DFT results

Crystal; Space group; Case; Method; Remark; Result; lab value
ordered GaSe0.5S0.5; -; two-dimensional crystal; PBEsol; without LO-TO splitting; ω_max(Γ) 346 cm^-1; -
SrHfCO; R3m; -; PBEsol; -; atomic volume 14.6 Å^3/atom; -
hcp Fe; P63/mmc; +1% biaxial strain in the (0001) plane; PET-MAD-S 1.6 (machine-learned potential); -; lowest Γ-point phonon frequency excluding acoustic modes (imaginary reported as negative) 245.0 cm^-1; -
In3N7Sc3Y; I4mm, tetragonal; -; PBE; doubtful: the gap is so narrow that the bands may be inverted; harmonic mean of the directional hole effective masses 0.364 m_0; -
ordered Na0.75Rb0.25F; Imma, orthorhombic; Imma order with 50% unlike pairs; LDA; -; electron effective mass m* 0.54 m_0; -
calcium subnitride (Ca2N); R-3m, rhombohedral; -; LAK; -; "density of states N(E) averaged over approximately E_F ± 0.2 eV 0.259 states/eV per atom; mean magnitude of the group velocity on the Fermi surface 5.361 10⁵ m/s"; -
rutile tin(IV) oxide; -; -; SevenNet-l3i5 (machine-learned potential); without LO-TO splitting; ω_max(Γ) 724 cm^-1; highest zone-centre phonon 777 cm⁻¹ (rutile, single crystal, B2g mode)
Bi2CaMg2; P-3m1, trigonal; +1% uniaxial strain along [1-100], other dimensions held; r2SCAN0; -; calculated direct gap E_g,dir 2.007 eV; -
Co2HfMoSi2; Pmc21, orthorhombic; +1.5% biaxial strain in the (001) plane; PBE; -; "a 3.743 angstrom; b-axis lattice constant 7.154 angstrom; c lattice constant 6.142 angstrom; D_calc 9.058 g/cc; mean nearest-neighbour distance 2.400 angstrom; shortest Si nearest-neighbour distance 2.265 angstrom"; -
CdInAlO4; R3m; -; PBEsol; -; electron effective mass m* 0.20 m_0; -
ordered GeS0.25Se0.25Te0.5; Pm, monoclinic; -1.6% biaxial strain in the (001) plane; r2SCAN+rVV10; -; largest Te–ligand distance in the first coordination shell 2.757 angstrom; -
aluminum orthotantalate (AlTaO4); Pbcn, orthorhombic; -2% biaxial strain in the (100) plane; PBE; -; atomic volume 10.1 Å^3/atom; unstrained AlTaO4 (Pbcn): volume 10.06 Å³/atom (diffraction)